Simulation summary

formula, symmetry, case, functional, remark, E_vac − EF [eV], observed
bcc elemental tantalum, -, "(1 1 0) surface plane, 13.9 Å film", GGA-PBEsol, -, 4.9, "work function 4.8 eV (single crystal, (110) face, linear temperature fit extrapolated to 0 K, thermionic emission)"
KHg2, -, "(110) film, about 9 Å thick, with Au for the outermost Hg", DFT-LDA, -, 3.4, -
HfTiS₂Se₂, Pm, "two-dimensional (2D) nanosheet, 1 layer", PBE+D3(BJ), -, 5.4, -
Lu₂AlGaB₈, Amm2, "(0 1 0) surface plane, 9.2 Å film", GGA-PBEsol, -, 4.2, -
MgHg₂, I4/mmm, "(0 0 1) surface plane, 8.8 Å film", GGA-PBEsol, -, 4.2, -
B2 nickel monoaluminide, Pm3̄m, "(1 1 0) surface plane, 6.1 Å film", GGA-PBE, -, 4.6, "work function 4.81 eV (CsCl structure (B2), (110) face, photoemission low-energy cutoff)"
MnS, Fm-3m, "(001) surface, 14.9 Å film", GGA-PBEsol, not the ground state, 4.1, -
TiSi, Cmmm, "(010) surface, 12.6 Å film", GGA-PBE, -, 3.6, -
FeSb₂ (iron diantimonide), Pnnm, "(0 1 0) surface plane, 6.4 Å film", GGA-PBEsol, doubtful, 4.7, -
CuAl2-type Ta₂Ni, I4/mcm, "(1 0 1) surface plane, 9.6 Å film", r2SCAN meta-GGA, -, 4.3, -
Ta2Mo2CN, I-4m2, "(100) surface, 8.7 Å film", GGA-PBEsol, -, 4.1, -
TaRe2, I4/mmm, "(110) surface, 6.7 Å film", GGA-PBE, -, 4.8, -
FeCoB₂, Pmn2₁, "(1 0 0) surface plane, 4.5 Å film", GGA-PBEsol, -, 5.2, -
monoclinic cobalt monogermanide, -, "(1 0 0) surface plane, 17.4 Å film", optB86b-vdW, -, 4.7, -
Li₂IrReO₆, R3̄, "(112̄0) surface plane, 10.3 Å film", DFT-LDA, -, 5.8, -
VPtNi, Imm2, "(010) surface, 5.5 Å film", PW91, -, 4.2, -